formula	symmetry	case	method	remark	result	experiment
TaNbMo2	P4/mmm	substitutional Hf impurity at the Ta site (Hf_{Ta}), substitution level 1/8	DFT-PBEsol	-	substitutional energy 0.39 eV	-
Na2TiTeO6	R-3	-	r²SCAN+D3(BJ)-ATM	-	me* 0.61 m0	-
CsRbCd2P2	P-3m1	(11-20) surface, t_film = 6.6 Å	DFT-r2SCAN	-	electron affinity (EA) 2.78 eV	-
Ir4Co2Ru3	Immm	-	DFT-PBEsol	-	Ru–neighbour distance averaged over the 12 closest atoms 2.638 Å	-
Ba3Pd4Zn4	I-42m	substitutional Au impurity at the Zn site (Au_{Zn}), substitution level 1/12	AM05	doubtful: it includes the strain energy of another functional's geometry	substitutional energy -0.32 eV	-
Mg4RhAu2Ag	R-3m	(11-20) surface, t_film = 4.5 Å	DFT-PBEsol	doubtful	near-Fermi-level density of states (DOS, window half-width ≈ 0.2 eV) 0.507 states/eV per atom	-
Mn2NiGe	P4/mmm	-	DFT-r2SCAN	-	cell parameter a 3.792 Å; unit-cell edge length c 3.699 Å	-
MoPt3Pd3	P63/m	(0001) surface, t_film = 11.2 Å	DFT-PBEsol	-	surface formation energy 1.98 J m⁻²	-
MnSe2O5	C2/c	-	DFT-HSE06	-	average volume per atom 14.6 Å³/atom	MnSe2O5 (Pbcn): volume = 14.21 Å³/atom (diffraction)
Ti2NbCo	P4/mmm	(110) surface, 4.2 Å film	DFT-r2SCAN	-	surface formation energy 2.01 J m⁻²	-
Pd2Te2SeS	-	Cl substituting for Se in a sheet, 1 in 4	optPBE-vdW	-	near-Fermi-level density of states (DOS, window half-width ≈ 0.4 eV) 0.467 states/eV per atom	-
Ir2Si	Pnma	substitutional Co impurity at the Si site (Co_{Si}), substitution level 1/8	PBEsol+DMFT	-	largest local d moment surviving at long times in the paramagnet 1.062 μB; maximum instantaneous local moment of a d shell 1.704 μB	-